Simulation summary

CoNi2Si6 (space group P-3m1) | DFT (r2SCAN) | volume: 12.7 Å³ per atom
monoclinic V$_{2}$MnCuSe$_{7}$ (space group C2) | DFT (PBEsol) | volume: 22.6 Å³ per atom
Pb4SnSe5 (space group I4/mmm) | GFN1-xTB (tight binding) | volume: 25.2 Å³ per atom
Mg2Pb3Se5 (space group I4/mmm), -1.6% uniaxial strain along [100] | DFT (PBE) | volume: 26.7 Å³ per atom
SrSc2TiO6 (space group R32) | DFT (r2SCAN) | volume: 12.7 Å³ per atom
orthorhombic Zr$_{3}$GeO$_{8}$ (space group Immm), +1% [010] uniaxial strain | rigid-ion Morse (force field) | volume: 12.1 Å³ per atom [experiment: unstrained Zr3GeO8 (I-42m): volume 10.91 Å³/atom (diffraction)]
zinc-blende CdTe (space group F$\bar{4}$3m) | BLYP | volume: 38.9 Å³ per atom [experiment: volume 34.01 Å³/atom (diffraction)]
hexagonal Ga$_{2}$CuAuO$_{4}$ (space group P$\bar{6}$m2), at 3 GPa | DFT (PBEsol) | volume: 11.3 Å³ per atom
monoclinic GaInYSb$_{3}$ (space group C2/m) | DFT (PBEsol) | volume: 25.8 Å³ per atom
anatase HfO$_{2}$ | SevenNet-0 (machine-learned potential) | volume: 14.2 Å³ per atom [experiment: HfO2 (P21/c): volume 11.53 Å³/atom (diffraction)]
hexagonal diamond Si (space group P6$_{3}$/mmc), +3% (0001) biaxial strain | SCC-DFTB (tight binding) | volume: 21.3 Å³ per atom [experiment: unstrained Si (Fd-3m): volume 20.02 Å³/atom (298 K, diffraction)]
tetragonal ordered Rb$_{0.6}$Na$_{0.4}$Br (space group I4/mmm), +4.5% (001) biaxial strain | DFT (PBE) | volume: 40.6 Å³ per atom
rhombohedral ordered Cd$_{0.8}$Zn$_{0.2}$Se$_{0.8}$Te$_{0.2}$ (space group R3m), -1% [0001] uniaxial strain | MACE-MPA-0+D3(BJ) (machine-learned potential) | volume: 28.7 Å³ per atom
orthorhombic TaSbO$_{5}$ (space group Cmmm) | revPBE | volume: 14.3 Å³ per atom
trigonal CuAl$_{2}$ (space group P$\bar{3}$m1), -1% (0001) biaxial strain | DFT (LDA) | volume: 13.7 Å³ per atom [experiment: unstrained CuAl2 (I4/mcm): volume 14.96 Å³/atom (diffraction)]
CoNi2Cu (space group C2/m) | EAM (force field) | volume: 11.2 Å³ per atom
rhombohedral ordered Hg$_{0.5}$Zn$_{0.5}$S$_{0.5}$Se$_{0.5}$ (space group R3m) | Stillinger-Weber (force field) | volume: 24.0 Å³ per atom
monoclinic Sn$_{3}$HfO$_{8}$ (space group Pm), +0.8% [100] uniaxial strain | DFT (PBE) | volume: 18.9 Å³ per atom
hexagonal Pb$_{2}$Mo (space group P6$_{2}$22) | optB88-vdW | volume: 22.6 Å³ per atom
6H-SiC (space group P6$_{3}$mc), initialized in the P63mc phase | PBE+D3 | volume: 10.4 Å³ per atom [experiment: volume 10.36 Å³/atom (6-layer polytype, diffraction)]
HfTi3O8 (space group Immm) | SevenNet-l3i5 (machine-learned potential) | volume: 11.2 Å³ per atom
cubic SrTiO3 (space group Pm-3m), -1% uniaxial strain along [001] | PET-OMAD-S (machine-learned potential) | volume: 11.7 Å³ per atom [experiment: unstrained SrTiO3 (Pm-3m): volume 11.91 Å³/atom (diffraction)]
face-centered cubic Cu | DFT (PBEsol) | volume: 11.3 Å³ per atom [experiment: volume 11.79 Å³/atom (293 K, diffraction)]
Li2AgF3 (space group P63/mcm) | DFT (PBE) | volume: 11.2 Å³ per atom